First-principles data

SbAs3S4Te2 (#8), on the lattice of SbGa3S4Te2 by M08-HX → computed minimum direct energy gap 3.186 eV
Sr3V2O8 (R-3m), +3% biaxial strain in the (0001) plane by HSE06 → computed minimum direct energy gap 5.499 eV, strain energy Es 9.189 meV per atom, average of the two in-plane principal stresses (tension taken as positive) 3.536 GPa [observed: unstrained Sr3V2O8 (R-3m): optical gap 3.75 eV (powder, diffuse reflectance edge)]
ordered Ga0.25Al0.75P0.5As0.5 (#38) by HSE06 → computed minimum direct energy gap 2.127 eV
C2H9N5O7 (P-1) by rVV10 → computed minimum direct energy gap 1.677 eV
SnRaH6 (#148) by HSE06 → computed minimum direct energy gap 3.432 eV, shear modulus (VRH average) 17.49 GPa, aggregate Young's modulus Y (VRH) 42.66 GPa, elastic stiffness coefficient c11 51.96 GPa, elastic stiffness coefficient c12 7.48 GPa, elastic stiffness coefficient c13 3.01 GPa
ordered Hf0.25Zr0.75O2 (#166) by GW (G0W0 from r2SCAN) → computed minimum direct energy gap 5.220 eV
HAlSeO5 (#15) by PBEsol+D3(BJ) → computed minimum direct energy gap 3.339 eV
ordered Mg0.5Cd0.5S (#156), on the lattice of MgZnS2 by DD-r2SCANH → computed minimum direct energy gap 4.210 eV
Ca2B2SiO7 (#113) by PBEsol → computed minimum direct energy gap 5.947 eV
Al3Tl2P3S3 (#25) by N12-SX → computed minimum direct energy gap 1.743 eV
ordered AuAl0.5Ga0.5S0.5Se1.5 (#1), on the lattice of Ag2AlGaSSe3 by rSCAN → computed minimum direct energy gap 2.005 eV
ordered Ba0.5Ca0.5Al2O4 (#6), -2.25% biaxial strain in the (100) plane, other dimensions held by HSE12 → computed minimum direct energy gap 6.807 eV, optical transition energy (median) 14.79 eV